With r2SCAN, we obtain for K2Mo3O10 in C2/c, #15 an a-axis length of 14.011 angstrom, a cell length b of 7.930 angstrom, a c of 8.904 angstrom and an interaxial angle β of 98.98 °.

With r²SCAN+rVV10, we obtain for Ta5Ge3 in I4/mcm, #140 an a-axis length of 6.611 angstrom and a c of 11.988 angstrom. Experimentally, Ta5Ge3 (I4/mcm) has a = 6.6, c = 12.01 Å (α, tetragonal).

Calculations on huntite-type GdFe3(BO3)4 with AM05 yield an a-axis length of 9.562 angstrom and a c of 7.579 angstrom. Measurements on it find a = 9.52, c = 7.544 Å (297 K, diffraction).

Calculations on ZnTe in F-43m with PBE yield an a-axis length of 6.191 angstrom. Measurements on it find a = 6.104 Å (300 K).

Calculations on Tl2Hg3S4 in C2/c, #15 with PBE (remark: it relaxed far from the starting structure) yield an a-axis length of 12.131 angstrom, a cell length b of 6.759 angstrom, a c of 13.827 angstrom and an interaxial angle β of 109.57 °.

Calculations on Pb2VO2(SeO3)2Cl in P21 with MS2 yield an a-axis length of 8.404 angstrom, a cell length b of 5.282 angstrom, a c of 10.762 angstrom and an interaxial angle β of 112.23 °. In experiments on Pb2VO2(SeO3)2Cl (P21), a = 8.333, b = 5.317, c = 10.71 Å (single crystal, 293 K, single-crystal X-ray diffraction, on the paper's own axes).

With AM05, we obtain for La2MgTiO6 in P2_1/c, #14 an a-axis length of 5.528 angstrom, a cell length b of 5.587 angstrom, a c of 9.579 angstrom and an interaxial angle β of 125.13 °. As measured, it has a = 5.564 Å (powder XRD, on the paper's own axes).

With vdW-DF2, we obtain for CsCl-type CsBr an a-axis length of 4.408 angstrom. In the lab, CsBr (Pm-3m) shows a = 4.286 Å (CsCl type, 298 K).

With BEEF-vdW, we obtain for A15 Nb3Pb an a-axis length of 5.383 angstrom. In the lab, Nb3Pb (Pm-3n) shows a = 5.27 Å (diffraction).

With revPBE+D3, we obtain for Cu2CoSnS4 in I-42m (remark: D3 may have made this false) an a-axis length of 5.317 angstrom and a c of 10.507 angstrom. Experimentally, it has a = 5.402 Å (tetragonal).

Calculations on ThMn12-type TiBe12 with r²SCAN+D4 yield an a-axis length of 7.306 angstrom and a c of 4.142 angstrom. In experiments on it, a = 7.35, c = 4.19 Å (D2b, alternative cell to larger D2a cell).

Calculations on Ba2ZnV2O8 in P2_1/c, #14 with PBE+U yield an a-axis length of 8.070 angstrom, a cell length b of 16.367 angstrom, a c of 6.210 angstrom and an interaxial angle β of 90.31 °.

Calculations on UAl3 in Pm-3m with optB88-vdW yield an a-axis length of 4.288 angstrom. Measurements on it find a = 4.29 Å (AuCu3 type, given as U-U distance).

Calculations on double perovskite Ba2EuSbO6 with r²SCAN+rVV10 yield an a-axis length of 8.485 angstrom. In experiments on it, a = 8.489 Å (diffraction).

Calculations on CsOH in Cmc2_1, #36 with optB86b-vdW yield an a-axis length of 4.324 angstrom, a cell length b of 11.357 angstrom and a c of 4.415 angstrom.

With PBE0, we obtain for Zr5Ge3 in P6_3/mcm, #193 an a-axis length of 8.064 angstrom and a c of 5.575 angstrom. In the lab, it shows a = 7.99 Å.

Calculations on NaCl-type NdN with r²SCAN0 yield an a-axis length of 5.145 angstrom. In experiments on it, a = 5.14 Å (NaCl type, structure type probable).

With revPBE+D3, we obtain for bowieite (Rh2S3) an a-axis length of 8.401 angstrom, a cell length b of 5.951 angstrom and a c of 6.086 angstrom. When it is measured, a = 8.462, b = 5.985, c = 6.138 Å (diffraction, on the paper's own axes).

With r²SCAN+D3, we obtain for Tl4Nb2S11 in P-1 an a-axis length of 7.739 angstrom, a cell length b of 8.885 angstrom, a c of 13.240 angstrom, a unit-cell parameter α of 72.79 °, an interaxial angle β of 88.88 ° and an angle between the a and b axes of 85.90 °.

Calculations on K2Ca(CO3)2 in R-3m with SCAN yield an a-axis length of 5.366 angstrom and a c of 17.870 angstrom. Measurements on it find a = 5.38, c = 18.12 Å (X-ray diffraction).

Calculations on B3 BeTe with B3LYP yield an a-axis length of 5.707 angstrom. Measurements on BeTe (F-43m) find a = 5.626 Å (sphalerite, 298 K).

Calculations on Fe7C3 in Pnma with r2SCAN yield an a-axis length of 4.499 angstrom, a cell length b of 6.854 angstrom and a c of 11.805 angstrom. As measured, it has a = 4.537, b = 6.892, c = 11.913 Å (diffraction, on the paper's own axes).

With r²SCAN0, we obtain for layered perovskite La2Ti2O7 in P2_1, #4 an a-axis length of 7.746 angstrom, a cell length b of 5.533 angstrom, a c of 13.007 angstrom and an interaxial angle β of 98.58 °. Experimentally, it has a = 7.809, b = 5.546, c = 13.014 Å (powder diffraction, on the paper's own axes).

With HSEsol, we obtain for RbSb in P2_12_12_1, #19 an a-axis length of 7.145 angstrom, a cell length b of 7.329 angstrom and a c of 12.742 angstrom. Measurements on it find a = 7.315, b = 7.197, c = 12.815 Å (on the paper's own axes).